{"compound": "zinc-blende ZnS (110)", "space_group": "F-43m, No. 216", "system": "d_slab = 11.4 Å", "method": "PBE+D3(BJ)", "electron affinity [eV]": 3.65, "expt.": "electron affinity = 3.8 eV ((110) face, photoemission ionisation energy minus band gap)"}
{"compound": "t-hafnium(IV) oxide (100)", "system": "d_slab = 3.6 Å", "method": "HSE06@PBE", "calculated bandgap [eV]": 5.65, "expt.": "bulk HfO2 (monoclinic, P21/c): band gap = 5.7 eV"}
{"compound": "Y4P2Se2S", "space_group": "P-42m", "method": "PBE", "density ρ [g/cm³]": 3.593, "average nearest-neighbor distance [Å]": 2.727, "a [Å]": 6.553, "c-axis length [Å]": 6.540, "average distance from Se to its 4 nearest neighbors [Å]": 2.810, "average distance from S to its 4 nearest neighbors [Å]": 2.708}
{"compound": "W", "space_group": "Pm-3n", "system": "(001) surface, 8.2 Å film", "method": "PBE", "remark": "doubtful: it includes the strain energy of another functional's geometry", "specific surface energy [J/m²]": 3.52, "expt.": "W (Im-3m): mean surface energy = 2.9 J/m²"}
{"compound": "Hf2N2S", "space_group": "P63/mmc", "method": "revPBE", "hole effective mass (harmonic mean over directions) [m_e]": 0.423}
{"compound": "W3SeS5", "system": "two-dimensional (2D) nanosheet", "method": "PBEsol", "remark": "doubtful", "E_vac − E_VBM [eV]": 5.76}
{"compound": "ordered Ge0.5Si0.5O2 (010)", "space_group": "P2_1/c, No. 14", "system": "d_slab = 6.5 Å", "method": "PBEsol", "electron affinity [eV]": 5.46}
{"compound": "full-Heusler VCo2Sn (110)", "system": "d_slab = 8.4 Å", "method": "PBEsol", "electronic DOS in a window of about ±0.2 eV centered on the Fermi energy [states/eV per atom]": 0.865, "near-E_F spin polarization [%]": 4.22, "highest spin moment of any atom [μB]": 0.862}
{"compound": "Li3In (110)", "space_group": "Fm-3m, No. 225", "system": "d_slab = 7.0 Å", "method": "PBE", "average nearest-neighbor distance [Å]": 2.759, "film thickness (nucleus to nucleus) [Å]": 4.773, "shortest interatomic distance [Å]": 2.637}
{"compound": "rock-salt hafnium(III) nitride (001)", "space_group": "Fm-3m, No. 225", "system": "d_slab = 6.8 Å", "method": "PBE", "specific surface energy [J/m²]": 1.45}
{"compound": "Sn4Ge7Si", "space_group": "P3m1, No. 156", "method": "r²SCAN", "a [Å]": 4.201, "c-axis length [Å]": 20.83}
{"compound": "gray arsenic (11-20)", "space_group": "R-3m, No. 166", "system": "d_slab = 5.7 Å", "method": "vdW-DF2", "remark": "doubtful: the k-points may have missed a band edge, or a crossing of bands", "electron affinity [eV]": 4.79}
{"compound": "ordered In0.5Ga0.5S0.25Se0.75", "space_group": "P3m1, No. 156", "method": "r²SCAN+D3(BJ)-ATM", "heat of formation [eV/atom]": -0.66}
{"compound": "CaMnZn2", "space_group": "P4/nmm, No. 129", "method": "PBEsol", "a [Å]": 4.049, "c-axis length [Å]": 9.606, "density ρ [g/cm³]": 4.761, "average nearest-neighbor distance [Å]": 2.725, "shortest interatomic distance [Å]": 2.506}
{"compound": "MnGaGe", "space_group": "P4/nmm", "system": "(001) surface, 17.6 Å film", "method": "PBEsol", "electronic DOS in a window of about ±0.2 eV centered on the Fermi energy [states/eV per atom]": 0.544, "near-E_F spin polarization [%]": 8.76, "highest spin moment of any atom [μB]": 2.285}
{"compound": "In3P2Sb (010)", "space_group": "Imm2, No. 44", "system": "d_slab = 13.1 Å", "method": "PBE+D4", "specific surface energy [J/m²]": 0.78}
{"compound": "TaNb3C2N2", "space_group": "I4/mmm", "method": "PBEsol", "V/N [Å³ per atom]": 10.7}
{"compound": "ordered W0.5Mo0.5S0.5Se1.5", "space_group": "P3m1, No. 156", "system": "Mo-site In, site fraction 1/4", "method": "PBE+D3(BJ)", "remark": "doubtful", "cell spin magnetic moment [μB]": 0.446, "highest spin moment of any atom [μB]": 0.092}
{"compound": "tetragonal zirconium(IV) oxide (100)", "system": "d_slab = 3.6 Å", "method": "PBE0@PBE", "E_vac − E_VBM [eV]": 7.66}
{"compound": "In2SbI", "space_group": "P63mc", "method": "r²SCAN+D3(BJ)", "V/N [Å³ per atom]": 40.4}
{"compound": "NaAg2In3S6", "space_group": "C2/m", "method": "LDA", "remark": "doubtful: it includes the strain energy of another functional's geometry", "E_mix (ref. NaInS2 and AgInS2, both R-3m) [meV/atom]": -0.109}
{"compound": "ReFeAs", "space_group": "P-62m", "system": "Ge substituting for As (3-fold site), 1 in 9", "method": "PBE", "a [Å]": 5.921, "c-axis length [Å]": 3.906, "average of the 3 shortest interatomic distances from the doping site [Å]": 2.286, "volume change per atom [%]": -0.070}
{"compound": "diarsenic triselenide (As2Se3)", "space_group": "P2_1/c, No. 14", "system": "two-dimensional (2D) nanosheet, 2L", "method": "PBEsol+D3", "electron affinity [eV]": 4.13}
{"compound": "ordered Sn0.5Ge0.5O2 (001)", "space_group": "P2/c, No. 13", "system": "d_slab = 7.6 Å", "method": "HSE06", "calculated minimum direct band gap [eV]": 2.308}